Computed values

Ni8ZnSi2 in Immm, (001) surface, 10.6 Å film by PBEsol => N(E) within ~0.2 eV of E_F 1.058 states/eV per atom
Mg3WN3 in Cmcm, (001) surface, 11.1 Å film by vdW-DF-cx => N(E) within ~0.2 eV of E_F 0.187 states/eV per atom
Mn3Ga in P63/mmc by WC (remark: not the ground state) => N(E) within ~0.2 eV of E_F 1.492 states/eV per atom, spin polarization near E_F 63.45 %, largest atomic spin magnetic moment 1.085 μ_B [measured: Mn3Ga (I4/mmm): ordered moment = 3 μB (powder, for Mn, neutron diffraction)]
Ca3Zn2Si4 in C2/m, #12 by PBEsol => N(E) within ~0.2 eV of E_F 0.306 states/eV per atom, Voigt–Reuss–Hill shear modulus 45.36 GPa, Hill-averaged Young's modulus 110.1 GPa, Hill-averaged Poisson ratio 0.214, v_L (polycrystal) 6.143 km/s, aggregate shear-wave velocity V_S 3.707 km/s
Hf6SnC(11-20) surface in R-3, #148, thickness t = 8.5 Å by r2SCAN => N(E) within ~0.2 eV of E_F 0.846 states/eV per atom
Pd2AuSn4(0001) surface in R-3m, #166, thickness t = 9.2 Å by WC => N(E) within ~0.2 eV of E_F 0.648 states/eV per atom
B19′ NiTi(100) surface, thickness t = 5.6 Å by LDA => N(E) within ~0.2 eV of E_F 1.204 states/eV per atom
Ti3Sn in I4/mmm, (100) surface, 8.0 Å film by LDA => N(E) within ~0.2 eV of E_F 1.255 states/eV per atom
MgPtAgGa in F-43m, (110) surface, 6.7 Å film by r2SCAN (remark: doubtful) => N(E) within ~0.2 eV of E_F 0.324 states/eV per atom
RuCo4Si5(110) surface in P4/mmm, #123, thickness t = 8.0 Å by HSE06 => N(E) within ~0.2 eV of E_F 0.307 states/eV per atom
Sc3Te4 in C2/m by HSE06 => N(E) within ~0.2 eV of E_F 0.389 states/eV per atom
V4Cr in R-3m, #166 by HSE06 => N(E) within ~0.2 eV of E_F 1.004 states/eV per atom
Hf3Ti3GeSi2(10-10) surface in P-62m, #189, thickness t = 18.1 Å by r2SCAN+D3(BJ)-ATM => N(E) within ~0.2 eV of E_F 0.704 states/eV per atom
TaW2 in C2/m, (001) surface, 18.2 Å film by r2SCAN => N(E) within ~0.2 eV of E_F 0.586 states/eV per atom
Pd13Si2(100) surface in P-1, #2, thickness t = 9.7 Å by HSE06 => N(E) within ~0.2 eV of E_F 0.415 states/eV per atom
Pd5Ni7, film, in (100) orientation,, film thickness ca. 12 Å, Miller–Bravais indices {10-12} in the hexagonal parent, Pt substitution at the outermost Pd positions by PBEsol => N(E) within ~0.2 eV of E_F 1.697 states/eV per atom, spin polarization near E_F -75.78 %, largest atomic spin magnetic moment 0.882 μ_B
γ′-Ni3Al in Pm-3m, (311) surface, 4.2 Å film by vdW-DF2 => N(E) within ~0.2 eV of E_F 1.149 states/eV per atom, spin polarization near E_F -26.41 %, largest atomic spin magnetic moment 0.308 μ_B
BaMg5Ga2 in Immm, #71 by r2SCAN => N(E) within ~0.2 eV of E_F 0.391 states/eV per atom
Y3ZnGa3Ge2(10-10) surface in P-62m, #189, thickness t = 12.2 Å by LDA => N(E) within ~0.2 eV of E_F 0.381 states/eV per atom
MgScAu2Si2(11-20) surface in P-6m2, #187, thickness t = 8.4 Å by HSEsol+SOC => N(E) within ~0.2 eV of E_F 0.316 states/eV per atom
Sc3Co2Zn(101) surface in P4/mmm, #123, thickness t = 5.9 Å by PBEsol => N(E) within ~0.2 eV of E_F 0.790 states/eV per atom, spin polarization near E_F 1.18 %, largest atomic spin magnetic moment 0.584 μ_B
Y5PdAl4 in P4/mmm, (110) surface, 5.0 Å film by r2SCAN => N(E) within ~0.2 eV of E_F 0.760 states/eV per atom
CaTaGe(101) surface in P4/nmm, #129, thickness t = 3.6 Å by r2SCAN => N(E) within ~0.2 eV of E_F 0.833 states/eV per atom
La2RhAs2 in P6_3/mmc, #194 by EV93 => N(E) within ~0.2 eV of E_F 0.679 states/eV per atom